1. zirconium carbosulfide MAX phase: r2SCAN+rVV10 computed E_gap 0.00 eV [experiment: band gap = 0 eV (211 MAX phase, hexagonal, metallic, no gap)]
2. Mg₂OsH₆ in R-3, gap: HSE06, wavelength: 532, thickness: 500: HSE06, changed by as much as spin-orbit coupling changes PBE's computed band-gap energy (incl. SOC) 4.53 eV
3. Sn₂SCl₂ in Pnma: r2SCAN meta-GGA atomic volume 28.4 Å3/atom
4. LiCuF₄ in I4/mcm: r2SCAN meta-GGA ρ_calc 3.88 g/cm^3, energy above the convex hull of competing phases 91 meV/atom, E_coh 3.60 eV per atom
5. fluorite-type niobium dihydride: PBEsol, Reuss's bound at 300 K Reuss-averaged bulk modulus at 300 K (PBEsol) 175 GPa
6. CsBi₂ClF₆ in Pnnm: r2SCAN+rVV10 ρ_calc 6.27 g/cm^3, energy above the convex hull of competing phases 38 meV/atom, E_coh 3.82 eV per atom
7. trirutile Al₂TeO₆: HSE06 hybrid DFT computed smallest valence-to-conduction band separation at the same k-point 4.29 eV
8. Y2Ni2Sn in Immm: r2SCAN meta-GGA ΔEf -0.58 eV per atom
9. In₂TiS₂ in P-3m1: r2SCAN+rVV10 ρ_calc 5.20 g/cm^3, energy above the convex hull of competing phases 29 meV/atom, E_coh 4.22 eV per atom, DOS at EF 0.51 per eV per atom
10. PbBeB₂O₅ in P2₁/c, temperature: 300: r2SCAN meta-GGA max. principal κL (300 K, BTE, r2SCAN) 3.68 W/(m·K), lattice contribution to the thermal conductivity at 300 K (directional average, single isotope per element, r2SCAN + BTE) 2.85 W/(m·K), four-phonon scattering rate of heat-carrying phonons normalized to their total rate at 300 K (Boltzmann equation, r2SCAN functional) 8 %, r2SCAN BTE mean free path Λ50 at 50% thermal conductivity accumulation at 300 K 4.6 nm
11. cubic barium chloride: HSE06 hybrid DFT computed E_gap 6.92 eV
12. CsKSn₂ in C2/c: r2SCAN+rVV10 atomic volume 43.4 Å3/atom
13. GeSiS₄ in I-4: r2SCAN+D4 ΔEf -0.58 eV per atom
14. Y6TeO12 in R-3: r2SCAN meta-GGA atomic volume 13.6 Å3/atom
15. KYSiS₄ in P2₁: r2SCAN meta-GGA atomic volume 24.8 Å3/atom
16. Li₃HSe in P6₃/mmc: HSE06 hybrid DFT computed smallest valence-to-conduction band separation at the same k-point 3.99 eV
17. CsBi₅Te₈ in C2/m, temperature: 300: Boltzmann equation in PET-MAD, on a structure that the potential relaxed and DFT didn't relative coherence contribution to the lattice thermal conductivity at 300 K (BTE, machine-learned potential) 37 %, four-phonon scattering fraction for heat-carrying phonons at 300 K (BTE, MLIP) 10 %, phonon mean free path at 50% cumulative lattice thermal conductivity at 300 K (BTE, machine-learning potential) 2.6 nm
18. LaCo₂Ge₂ in I4/mmm: r2SCAN meta-GGA ΔEf -0.54 eV per atom
19. Li₂SnGeS₄ in Fmm2: r2SCAN+rVV10 atomic volume 20.4 Å3/atom
20. SrAu₄Zn₂ in I4/mmm: r2SCAN+rVV10 ρ_calc 12.74 g/cm^3, energy above the convex hull of competing phases 26 meV/atom, E_coh 3.40 eV per atom, DOS at EF 0.28 per eV per atom
21. MnGeTe₂ in P4/mmm: r2SCAN+rVV10 ΔEf -0.27 eV per atom
22. titanium nitride fluoride in Pmmn: an optimally tuned hybrid (PBE-based) computed difference between the minimum direct gap and the fundamental gap with the optimally tuned hybrid functional 0.00 eV, tuned short-range exact-exchange mixing parameter 13.4 %, Wannier function spread (tuning orbital) 1.73 Å²
23. NbSbO4Cl2 in Pm: r2SCAN+rVV10 atomic volume 18.0 Å3/atom
24. TiCoZnAl in F-43m: r2SCAN+rVV10 total magnetic moment per atom 0.00 Bohr magnetons per atom
25. Sr₂H₂(BH₄)I in Pmm2: r2SCAN meta-GGA total magnetic moment per atom 0.00 Bohr magnetons per atom
26. MgZr₂N₂I₄ in C2/m: r2SCAN+rVV10 total magnetic moment per atom 0.00 Bohr magnetons per atom
27. Li2SnCl6 in P-31m: r2SCANh atomic volume 21.4 Å3/atom
28. Ca2N in R-3m, wavelength: 633, thickness: 200: PBEsol, for the best-conducting or the mean polarisation first plasmon energy Ep (best-conducting or mean polarisation) 1.28 eV, photon energy at which the imaginary part of the interband dielectric function reaches 1 (highest-conductivity polarization or polarization average) 1.58 eV
29. LiBiF₄ in I4₁/a: r2SCAN meta-GGA ρ_calc 6.23 g/cm^3, energy above the convex hull of competing phases -1 meV/atom, E_coh 4.03 eV per atom
30. NaLi₂Cl₃ in Cmc2₁: r2SCAN meta-GGA ε_inf 2.28, wavenumber of the lowest optical phonon at the Γ point 64 1/cm, maximum zone-center phonon frequency with LO-TO splitting 425 1/cm, mean polar phonon frequency 189 1/cm
31. Ag2InRhF8 in P2: r2SCAN+rVV10 total magnetic moment per atom 0.00 Bohr magnetons per atom
32. Ru2GaAl2 in I4/mmm, wavelength: 633, thickness: 10: r2SCAN, from the optical spectrum Drude plasma energy ħω_p 4.30 eV